Calculations on YCu3Al2 in Cmmm with BEEF-vdW yield a V/N of 16 Å3/atom. With DFT (r2SCAN), we obtain for GaIn4AsBi4 in R3m a V/N of 35 Å3/atom. With DFT (r2SCAN), we obtain for pyrite-type PbO2 ([001] axis strained uniaxially by +3%) a V/N of 13 Å3/atom. Experiment gives unstrained PbO2 (P42/mnm) a volume of 13.88 Å³/atom (diffraction). Calculations on FeCo4Zn2Sn in P4/mmm with DFT-PBEsol yield a V/N of 12 Å3/atom. Calculations on Nb2TiVO8 in Cmmm with DFT-PBEsol yield a V/N of 11 Å3/atom. Calculations on Pd5Pt in P-62m with MACE-MPA-0 (machine-learned potential) yield a V/N of 16 Å3/atom. With hybrid DFT (HSE06), we obtain for Ag3InP2O8 in C2/m ((001) plane strained biaxially by +1.5%) a V/N of 13 Å3/atom. Calculations on Pb2SnZnTe4 in P4/mmm with PET-MAD-S 1.6 (machine-learned potential) yield a V/N of 32 Å3/atom. Calculations on NbPd2 in Immm (+3% uniaxial strain along [100]) with DFT-PBEsol yield a V/N of 15 Å3/atom. With DFT (r2SCAN), we obtain for Ga2BP2As in I-4m2 a V/N of 18 Å3/atom. Calculations on TaW3Se8 in P-6m2 (+1% uniaxial strain along [11-20]) with rev-vdW-DF2 yield a V/N of 21 Å3/atom. With DFT-PBEsol, we obtain for Hf3Au5 in P4/mmm a V/N of 18 Å3/atom. Calculations on Ir4CoAl5 in P4/mmm ((001) plane strained biaxially by +2.4%) with DFT-PBEsol yield a V/N of 13 Å3/atom. Calculations on TiAsO4F in C2/m with hybrid DFT (HSE06) yield a V/N of 14 Å3/atom. With DFT (r2SCAN), we obtain for In2Au2Sn3 in I4/mmm a V/N of 24 Å3/atom. Calculations on CaNi4Sb2 in R-3m with HISS yield a V/N of 17 Å3/atom. With PET-OMat-S (machine-learned potential), we obtain for SrCu in R-3m ((0001) plane strained biaxially by +1.5%) a V/N of 32 Å3/atom. Calculations on BiTaS4 in P2/m with BEEF-vdW yield a V/N of 26 Å3/atom. Calculations on SrPt2AlGe in P4/nmm with DFT (r2SCAN) yield a V/N of 20 Å3/atom. With DFT (LDA), we obtain for MnPt3Ni4 in P4/mmm (remark: not the ground state; doubtful: the cell isn't fully relaxed) a V/N of 12 Å3/atom. Calculations on NaTbSe2 in R-3m (+1.5% biaxial strain in the (11-20) plane) with MACE-MPA-0 (machine-learned potential) yield a V/N of 27 Å3/atom. Calculations on RuCo2NiAl2 in P3m1 (at a pressure of 7.5 GPa) with CHGNet 0.3.0 (machine-learned potential) yield a V/N of 12 Å3/atom. With DFT (r2SCAN), we obtain for IrAlO4 in I4_1md (at a pressure of 5 GPa) a V/N of 10 Å3/atom. Calculations on Sr2Pd3CuBi4 in P-4m2 ([100] axis strained uniaxially by -2.4%) with DFT (r2SCAN) yield a V/N of 25 Å3/atom. With MACE-MPA-0 (machine-learned potential), we obtain for Sr2HfO4 in I4/mmm (at a pressure of 15 GPa) a V/N of 14 Å3/atom. Calculations on Co3Ir2Si5 in C2/m (+0.8% uniaxial strain along [100]) with PET-MAD-S 1.6 (machine-learned potential) yield a V/N of 12 Å3/atom. Calculations on ZrAs2O6F2 in P-3m1 ([0001] axis strained uniaxially by +1.2%) with SevenNet-0+D3(BJ) (machine-learned potential) yield a V/N of 16 Å3/atom. Calculations on ordered CuSbSe0.75S0.25Te in Pm ((001) plane strained biaxially by -2%) with MACE-MPA-0+D3(BJ) (machine-learned potential) yield a V/N of 24 Å3/atom. Calculations on NaAlSiTe4 in I-4 with hybrid DFT (HSE06) yield a V/N of 35 Å3/atom. Calculations on SrCa7Ni4 in P1 (+3% biaxial strain in the (100) plane) with DFT (r2SCAN) yield a V/N of 31 Å3/atom. With DFT (r2SCAN), we obtain for Ta2VFe3 in R-3m ((0001) plane strained biaxially by +4.5%) (remark: doubtful) a V/N of 15 Å3/atom. Calculations on Ba2Ag2S2Se in C2/m with DFT (r2SCAN) yield a V/N of 29 Å3/atom.